DFT results

At the DFT-HSE06 level, LuCuO3 (Pbcm, no. 57) shows a strong-absorption onset (α = 10 μm⁻¹) of 2.860 eV, a reflectivity at 589 nm of 22.19 %, a n(589 nm) of 2.781, an absorption index k at 589 nm of 0.000, a n(193 nm) of 1.546 and an absorption index k at 193 nm of 0.537.
According to DFT-r2SCAN, TaRu3 (I4/mmm) (on the lattice of TaAl3) has a compression modulus of 216 GPa.
At the DFT (LDA) level, Sc5Ni (C2/m, no. 12) shows a volume of 19.5 Å³/atom.
At the DFT-r2SCAN level, HgCd3S3Te (P3m1, no. 156) shows a Hill shear modulus of 14.95 GPa, a Hill Young's modulus EH of 41.00 GPa, a second-order elastic constant C11 of 74.66 GPa, a second-order elastic constant C12 of 45.39 GPa, a second-order elastic constant C13 of 38.20 GPa and a second-order elastic constant C33 of 84.96 GPa.
At the DFT-r2SCAN level, ZrRhGa (P63/mmc, no. 194) shows a polycrystalline transverse sound velocity of 2.256 km/s and an elastic Debye temperature θD of 297.1 K.
At the SevenNet-l3i5 (machine-learned potential) level, Ag6Si (R-3m, no. 166) shows a formation energy from the elements of 0.12 eV per atom.
According to PBEsol+DMFT, ZrCo2Al (P4/mmm) (P4/mmm order with 67% unlike pairs) has a maximum dynamically screened moment of a d shell in the paramagnetic state of 0.286 μB, a largest equal-time local magnetic moment of any d shell of 1.414 μB and a quasiparticle mass enhancement of 1.536.
According to DFT-PBEsol, Nb5Se4 (I4/m) (-0.75% uniaxial strain along [100]) has a volume of 18.3 Å³/atom.
According to TM, Ta2NbSiC4 (P3m1, no. 156) has a volume of 13.0 Å³/atom.
According to DFT-HSE06, CsAsCl6 (F-43m) has a νH of 0.346, a speed of sound (longitudinal, polycrystalline) of 1.653 km/s, a polycrystalline transverse sound velocity of 0.803 km/s and an elastic Debye temperature θD of 80.96 K.
At the DFT-PBEsol level, ErFeC2 (Amm2, no. 38) shows a unit-cell parameter a of 3.614 Å, a lattice parameter b of 4.477 Å, a c-axis lattice parameter of 5.732 Å, a density ρ of 8.849 g/cm³ and an avg. NN distance rNN of 1.807 Å. When it is measured, a = 3.531, b = 4.543, c = 5.98 Å (polycrystal, powder diffraction, on the paper's own axes).
According to DFT-r2SCAN, Cd6S5Se (R3m, no. 160) (at 0.5 gigapascals) has a CBM effective mass of 0.14 mₑ.
At the vdW-DF-C09 level, C15H15N3O2 (P-1, no. 2) (at 1 gigapascals) shows a CBM effective mass of 3.11 mₑ.
At the rSCAN level, KPbTa2O6 (Fm-3m) (+2% uniaxial strain along [110]) shows an average DOS within approximately ±0.2 eV of the Fermi level of 0.239 states/eV per atom.
At the DFT-r2SCAN level, Cr4Mo3 (C2/m, no. 12) ((001) biaxial strain, ε = +2.25%) shows a reflectivity at 589 nm of 63.94 %, a n(589 nm) of 4.151 and a n(193 nm) of 0.794.
At the SevenNet-0 (machine-learned potential) level, Au2CuSn (R3m, no. 160) shows a second-order elastic constant C44 of 5.01 GPa, a νH of 0.474, a speed of sound (longitudinal, polycrystalline) of 2.798 km/s, a polycrystalline transverse sound velocity of 0.619 km/s and an elastic Debye temperature θD of 78.04 K.
According to DFT-PBEsol, MnFePdNi5 (Amm2, no. 38) has a magnetic moment per atom of 1.20 Bohr magnetons per atom.
According to BLYP, Sb5B2P5As2 (Imm2) (on the lattice of In5B2P5As2) has an average DOS within approximately ±0.4 eV of the Fermi level of 0.409 states/eV per atom.
According to DFT-PBEsol, Ba4AlInSn2Sb2 (Pm, no. 6) has a mean distance between the Sb site and its first-shell neighbors of 2.795 Å.
According to DFT-HSE06, ordered Sn0.25Si0.75Se2 (C2, no. 5) has a theoretical band gap of 2.68 eV.
At the DFT-r2SCAN level, NiGe2 (nickel digermanide) (C2/m, no. 12) shows a volume of 15.0 Å³/atom.
According to WC, Hf5TaVC3 (P3m1, no. 156) (at 1.5 gigapascals) has an average DOS within approximately ±0.2 eV of the Fermi level of 0.637 states/eV per atom, a spin polarisation near the Fermi level of 4.14 % and a largest atomic spin magnetic moment of 1.028 μB.
At the DFT-r2SCAN level, Ti8C2N3 (C2/m, no. 12) (at 3 gigapascals) shows an average DOS within approximately ±0.4 eV of the Fermi level of 0.498 states/eV per atom.
At the DFT-HSE06 level, MgCdZnSe3 (P63mc, no. 186) (at 6 gigapascals) shows a volume of 23.8 Å³/atom.
At the optB88-vdW level, W2AlC (P63/mmc, no. 194) shows a volume of 13.3 Å³/atom.
According to DFT-r2SCAN, CsRbNaYCl6 (F-43m, no. 216) ((001) biaxial strain, ε = -0.8%) has a CBM effective mass of 1.46 mₑ.
According to DFT-HSE06, YNi2B2 (Fddd, no. 70) (-1% strain applied along the [001] axis) has a volume of 12.1 Å³/atom.
According to DFT-PBEsol, LiZn2AlO4 (I-42m, no. 121) has a compression modulus of 122 GPa.
At the DFT-r2SCAN level, HfV2NiSi2 (R-3m, no. 166) (keeping the TiV2NiSi2 lattice) shows an avg. NN distance rNN of 2.372 Å and a mean distance between the hafnium site and the 8 closest atoms of 2.734 Å.
According to DFT (LDA), Ba2LaSbO6 (R-3, no. 148) ((0001) biaxial strain, ε = -1.5%) has a theoretical band gap of 4.16 eV.
According to SevenNet-l3i5 (machine-learned potential), Ca2Ag3Ga (R-3m, no. 166) has a Hill shear modulus of 20.18 GPa, a Hill Young's modulus EH of 54.18 GPa, a second-order elastic constant C11 of 89.96 GPa, a second-order elastic constant C12 of 44.96 GPa, a second-order elastic constant C13 of 39.26 GPa and a second-order elastic constant C33 of 89.57 GPa.
At the DFT-PBEsol level, ordered Ba0.8Ca0.2Te (R-3m, no. 166) shows a mh* (harmonic average over directions) of 0.415 mₑ.